1. SrScHf2N4 [R-3m]: r²SCAN ρ 8.86 g/cm3, decomposition energy (negative if stable) 2 meV/atom, cohesive energy (E_coh) 6.57 eV atom⁻¹, density of states at the Fermi level 0.16 per eV per atom
2. silver tantalum rhenium oxide (AgTa₂Re₂O₁₂) [C2]: r²SCAN ρ 7.67 g/cm3, cohesive energy (E_coh) 6.11 eV atom⁻¹, density of states at the Fermi level 0.164 per eV per atom
3. tetragonal Y₂Ge₂O₇: HSE06 calculated E_gap 5.87 eV
4. Cs2 F4 O3 W1 [P1]: r2SCAN+rVV10 total magnetic moment per atom 0.00 Bohr magnetons per atom
5. KBa12Sr3Ir8Ta8O48 [F-43m]: PBEsol bulk modulus B0 195 GPa
6. cesium silver platinum selenide (CsAgPt₃Se₄) [P6/mmm], (0001) surface plane: r2SCAN+rVV10 E_vac − E_VBM 3.17 eV
7. As1 Gd1 Pb15 S15 [R3̄m]: r2SCAN+rVV10 (remark: the magnetic order is undecided) total magnetic moment per atom 0.22 Bohr magnetons per atom
8. Ir7Zn4Ge6 [Im-3m]: r²SCAN total magnetic moment per atom 0.00 Bohr magnetons per atom
9. strontium lanthanum aluminum oxide (SrLa₃Al₄O₁₂) [P4/mmm]: r²SCAN decomposition energy (negative if stable) 22 meV/atom, density of states at the Fermi level 0.42 per eV per atom
10. Ta3Cr2Si3B [P63/mcm]: r²SCAN max. atomic moment 2.15 μB, volume magnetization μ0M 0.00 T, abs(P(EF)) 0.00 %, ferromagnetic stabilization energy relative to the lowest competing magnetic order -131 meV per magnetic atom
11. H2 K10 La9 Na1 O18 [C2/m]: HSE06 calculated band-gap energy (incl. SOC) 3.98 eV
12. tantalum nickel telluride (TaNi₆Te₂) [I4mm]: r²SCAN bulk modulus B0 134 GPa
13. bismuth iron oxide (Bi₃FeO₇) [P2₁]: r2SCAN+U+rVV10 modulus of rigidity (G) 52 GPa, modulus of elasticity 134 GPa
14. ilmenite-type TiSnO₃: r2SCAN+rVV10 EST (electron) 0.38 eV, separation between the self-trapped electron level and the bottom of the conduction band 1.06 eV
15. Ca2 O8 Te1 W1 [Pnc2]: DD-RSH-CAM with spin-orbit coupling calculated E_gap 6.29 eV
16. Al2 Ga1 S2 Se2 [P3̄m1], (0001) surface plane: band alignment in G0W0 (on r2SCAN's bands) ionisation energy of the most stable surface (G₀W₀) 8.58 eV, depth of the G0W0 quasiparticle conduction band edge below the vacuum level 5.59 eV
17. HgW4S8 [R-3m]: r²SCAN total magnetic moment per atom 0.00 Bohr magnetons per atom
18. lutetium copper sulfide (LuCuS₂) [Pnma]: HSE06 volume 20.1 Å³/atom; vs experiment: volume 20.06 Å³/atom (diffraction)
19. Au-Hf-Al compound Au₂HfAl [Fm3̄m]: PBEsol modulus of rigidity (G) 23 GPa, modulus of elasticity 66 GPa
20. lead zinc oxide (PbZn₂O₄) [Cmmm]: r²SCAN ρ 7.60 g/cm3, decomposition energy (negative if stable) 25 meV/atom, cohesive energy (E_coh) 3.77 eV atom⁻¹
21. thallium copper vanadium telluride (Tl₂CuVTe₄) [Fddd], neutral copper vacancy: r2SCAN+rVV10 net magnetic moment of the vacancy supercell relative to the pristine supercell 0.00 μB
22. C18 Cu1 K17 N18 O18 [C2]: r²SCAN EST(h⁺) 1.71 eV, hole polaron level above the VBM 3.03 eV
23. Al5 N3 O3 [Pmm2], (100) surface plane: r²SCAN (remark: may be polar) surface energy 2.23 J/m2
24. NaScTi2Se2S4 [C2/m]: r2SCAN+rVV10 total magnetic moment per atom 0.00 Bohr magnetons per atom
25. TlSbO3 [R-3], (0001) surface: band alignment in G0W0 (on r2SCAN's bands) ionisation energy of the most stable surface (G₀W₀) 6.50 eV, depth of the G0W0 quasiparticle conduction band edge below the vacuum level 2.44 eV
26. Fe2 Mg1 O14 Sr6 W1 [P4/n]: r²SCAN (remark: the magnetic order is undecided) total magnetic moment per atom 0.33 Bohr magnetons per atom
27. hafnium copper arsenide (HfCu₂As₂) [P3̄m1]: r²SCAN volume 16.9 Å³/atom
28. hafnium niobium carbide (Hf₂NbC₃) [P3̄m1]: r²SCAN bulk modulus B0 269 GPa
29. iron ruthenium phosphide (FeRuP) [P6̄2m]: r²SCAN bulk modulus B0 220 GPa
30. Y2Sc2HfN5 [R-3m], (10-17) surface: PBEsol surface energy 1.65 J/m2
31. Ca1 Ga1 Hf1 La1 O6 [Pc]: r²SCAN ρ 7.04 g/cm3, decomposition energy (negative if stable) 27 meV/atom, cohesive energy (E_coh) 6.51 eV atom⁻¹
32. Ta-Ir-Al compound Ta₂IrAl₃ [Pm]: r²SCAN bulk modulus B0 203 GPa